Within GGA-PBE, CaAl2Si2-type BaMg2As2 is found to have a V/N of 27.4 Å³/atom. In experiments on ZrH2 (I4/mmm) at ambient pressure, the volume is 9.09 Å³/atom (diffraction). Within r2SCAN meta-GGA, epsilon-ZrH2 (at 4 GPa) is found to have a V/N of 8.9 Å³/atom. As measured, LaMg3 (Fm-3m) has a volume of 26.29 Å³/atom (diffraction). LaMg3 [#225] was studied in SCAN, where its V/N equals 26.1 Å³/atom. Within GGA-PBEsol, CuPt-ordered In0.5Ga0.5P is found to have a V/N of 22.7 Å³/atom. ScInAl2N4 [P4mm] was studied in SevenNet-l3i5+D3(BJ) (machine-learned potential), where its V/N equals 10.3 Å³/atom. Within RPBE, ordered Ge0.25Si0.75 [#42] is found to have a V/N of 22.9 Å³/atom. In the lab, HAlO2 (Pmn21) shows a volume of 7.05 Å³/atom (diffraction). HAlO2 [#31] was studied in GGA-PBEsol, where its V/N equals 7.0 Å³/atom. Experiment gives AuSn (P63/mmc) at ambient pressure a volume of 22.35 Å³/atom (diffraction). Within PBEsol+D3(BJ), δ-AuSn [#194] (at 2 GPa) is found to have a V/N of 21.3 Å³/atom.